DFT results

1. orthorhombic ScSeCl in Pmmn, No. 59, two-dimensional crystal, 2L: EV93 CBM depth below vacuum 4.2 eV
2. trigonal ordered PtSe₁.₆Te₀.₄ in P-3m1, No. 164, neutral selenium monovacancy (site 4 of 4), cell size N_atoms = 45: vdW-DF3-opt2 density of states within about 0.4 eV of the Fermi energy 0.343 states/eV per atom
3. tetragonal Co₂CsP₂(101) slab in I4/mmm, No. 139, 14.1 Å thick film: LDA (remark: doubtful: it includes the strain energy of another functional's geometry) γ_surf 1.2 J/m^2
4. tetragonal Co₈VNbTi₆ in I4/mmm, No. 139: PET-OMat-S (machine-learned potential) shear sound speed (polycrystalline) 2.886 km s⁻¹, Debye characteristic temperature from elastic data 406.8 K
5. tetragonal CrNb₄Si₃(101) slab in I4/mcm, No. 140, 4.4 Å thick film: PBEsol density of states within about 0.2 eV of the Fermi energy 0.829 states/eV per atom
6. monoclinic TiS₂ in C2/m, No. 12, two-dimensional crystal, 2L: HSE06+D3(BJ) calculated bandgap energy 0.7 eV; vs measured: TiS2 (P-3m1): band gap = 1.0 eV (film, 1 layer, ARPES)
7. orthorhombic VAgRb₂Se₄(100) slab in Fddd, No. 70, 7.4 Å thick film: PBEsol workfunction 4.0 eV
8. PdCo, slab model of the (0001) surface, ~8 Å thick ({111} of the parent cubic lattice), outermost Pd replaced by Ag: r2SCAN density of states within about 0.2 eV of the Fermi energy 0.614 states/eV per atom, near-EF spin polarization -55.95 %, maximum local spin moment 1.914 μB
9. orthorhombic SrBa₂Ge₆(100) slab in Immm, No. 71, 4.7 Å thick film: r2SCAN ionisation energy 2.9 eV
10. cubic GaCa₃O in Pm-3m, No. 221, cadmium on the gallium site, sublattice concentration 1/8: HSE06 (remark: doubtful) substitutional energy 0.8 eV
11. UPdSn in P63/mmc, (10-10) surface, 8.5 Å film: PBEsol+SOC workfunction 4.7 eV
12. delta′-Ti₂N, cadmium on the titanium site, sublattice concentration 1/20: HISS density of states within about 0.4 eV of the Fermi energy 0.308 states/eV per atom